First-principles data

[r2SCAN meta-GGA] TaNb [Pm-3m]: θD^el = 253.7 K; vs observed: Nb0.5Ta0.5 (alloy, Im-3m): Debye temperature 261 K
[DFT (PBE)] ZnHgTe2 [P-4m2]: θD^el = 163.6 K
[DFT (PBEsol)] hcp ruthenium, under 6 GPa: θD^el = 589.6 K; vs observed: Ru (A3, P63/mmc) at ambient pressure: Debye temperature 580 K
[DFT (PBEsol)] YTaSe4 [P2/c]: θD^el = 197.1 K
[PBE+rVV10L] rock-salt tin antimonide [#225]: θD^el = 212.0 K; vs observed: SnSb (rhombohedral, incommensurately modulated superlattice, R-3m): Debye temperature 208 K (calorimetric, specific heat)
[DFT (PBEsol)] trigonal Ga2Cu [#164]: θD^el = 285.8 K
[DFT (PBEsol)] orthorhombic magnesium selenide (MgSe) [#36]: θD^el = 238.3 K
[DFT (PBEsol)] tetragonal TiCuAl2 [#123]: θD^el = 530.6 K
[DFT (PBEsol)] hexagonal lithium arsenide (Li3As) [#194]: θD^el = 460.5 K
[r2SCAN meta-GGA] tetragonal TiMo3 [#123]: θD^el = 424.8 K
[DFT (PBEsol)] rhombohedral ordered Ga0.5Al0.5P [#160]: θD^el = 472.4 K
[DFT (PBEsol)] tetragonal tungsten phosphide (WP) [#109]: θD^el = 431.9 K; vs observed: WP (Pnma): Debye temperature 472 K (single crystal, calorimetric, low-temperature specific heat)
[DFT (PBEsol)] trigonal CaAl2C2 [#164]: θD^el = 848.5 K
[DFT (PBEsol)] hcp yttrium [#194], under 4 GPa: θD^el = 249.6 K; vs observed: Y (P63/mmc) at ambient pressure: Debye temperature 256 K (calorimetric)
[r2SCAN meta-GGA] hexagonal Mo2AsB [#187]: θD^el = 550.3 K
[DFT (PBEsol)] SnPbSe2 [P4/mmm]: θD^el = 222.4 K
[DFT (PBE)] tetragonal TaRhCo2 [#123]: θD^el = 464.1 K
[DFT (PBEsol)] B32 LiZn: θD^el = 362.7 K
[DFT (PBEsol)] orthorhombic lithium metasilicate (Li2SiO3) [#36]: θD^el = 687.7 K
[DFT (PBEsol)] tetragonal ordered GaAs0.75Sb0.25 [#121]: θD^el = 309.3 K
[DFT-LDA] hexagonal CsSnAs [#186]: θD^el = 188.3 K
[DFT (PBEsol)] NaScSe2 [R-3m]: θD^el = 311.9 K
[DFT (PBEsol)] rhombohedral aluminum carbide [#166], under 5 GPa: θD^el = 921.1 K
[DFT (PBEsol)] epsilon-zirconium dihydride: θD^el = 398.7 K
[DFT (PBEsol)] wurtzite ZnS [P63mc]: θD^el = 352.6 K; vs observed: ZnS (cubic, F-43m): Debye temperature 330 K
[DFT (PBEsol)] trigonal TiHfCAs [#156]: θD^el = 239.8 K
[DFT (PBEsol)] Pb2TeSe [P4/mmm]: θD^el = 192.7 K
[DFT (PBEsol)] trigonal ordered In0.5Al0.5Sb [#156]: θD^el = 228.7 K
[AM05] NiAs-type nickel antimonide: θD^el = 325.8 K
[DFT (PBEsol)] tetragonal In2BP3 [#119]: θD^el = 361.3 K
[DFT (PBEsol)] hexagonal ruthenium aluminide (RuAl) [#194]: θD^el = 421.0 K
[DFT (PBEsol)] anti-CdI2-type tantalum hemicarbide: θD^el = 435.4 K